Sr₂HgWO₆ (strontium mercury tungsten oxide) (space group Fm3̄m, no. 225)
functional: HSE
computed bandgap energy: 4.0 eV

NaAlSnSe4 (space group I-4)
functional: HSE
computed bandgap energy: 3.1 eV

α-NaFeO2-type SrHfN₂
functional: HSE
computed bandgap energy: 1.2 eV

InPb₂Te (indium lead telluride) (space group R3̄m, no. 166)
functional: GGA-PBE
computed bandgap energy: 0.0 eV

Ge₂BrF₃ (space group P3̄m1, no. 164)
functional: r2SCAN+rVV10
computed bandgap energy: 2.4 eV

LiBrO₃·H₂O (space group Cm, no. 8)
functional: rev-vdW-DF2
computed bandgap energy: 3.6 eV

RbIn(OH)4 (space group C2)
functional: HSE
computed bandgap energy: 5.1 eV

Ti₃W₂NiSi₃ (titanium tungsten nickel silicide) (space group Amm2, no. 38)
functional: GGA-PBE
computed bandgap energy: 0.0 eV

α-lead(II) fluoride (space group Pnma, no. 62)
functional: HSE
computed bandgap energy: 5.5 eV
experiment: PbF2 (Fm-3m): band gap = 5.84 eV (298 K, reflectance)

CaPbSb₂Br₄ (space group P2₁/m, no. 11)
functional: r2SCAN+rVV10
computed bandgap energy: 1.3 eV

YPd (space group Cmcm)
functional: r²SCAN
computed bandgap energy: 0.0 eV

Bi₂TeCl (space group R3̄m, no. 166)
functional: r2SCAN+rVV10
computed bandgap energy: 0.0 eV

SrTe₂Cl (space group Cmcm, no. 63)
functional: r2SCAN+rVV10
computed bandgap energy: 0.0 eV

NaTlB2S6 (space group P1)
functional: DD-r2SCANH with spin-orbit coupling
computed bandgap energy: 3.4 eV

Be₂ThTe₄ (beryllium thorium telluride) (space group Cccm, no. 66)
functional: HSE
computed bandgap energy: 1.2 eV

chalcopyrite BeCN₂
functional: HSE
computed bandgap energy: 5.2 eV

Ge₂₃Si₄ (space group Fd3̄m, no. 227)
functional: HSE
computed bandgap energy: 1.0 eV

Be2TiN2 (space group P-3m1)
functional: r2SCAN+rVV10
computed bandgap energy: 0.0 eV

lanthanum oxytelluride (La₂O₂Te) (space group I4/mmm, no. 139), start: r²SCAN
functional: GW (G0W0@r2SCAN)
computed bandgap energy: 3.3 eV

InGa₂Se₂S (space group P1, no. 1)
functional: DD-RSH-CAM with spin-orbit coupling
computed bandgap energy: 2.2 eV

YBi2O4Cl (space group P4/mmm)
functional: r²SCAN
computed bandgap energy: 1.9 eV
experiment: band gap = 2.5 eV (powder, diffuse reflectance)

CsKNb2O6 (space group R3m)
functional: DD-r2SCANH with spin-orbit coupling
computed bandgap energy: 4.9 eV

lithium aluminum telluride (LiAlTe₂) (space group I4̄2d, no. 122)
functional: G0W0 with spin-orbit coupling
computed bandgap energy: 3.5 eV

alpha-cristobalite aluminium phosphate
functional: HSE
computed bandgap energy: 7.5 eV
experiment: AlPO4 (phase not stated): optical gap = 8.1 eV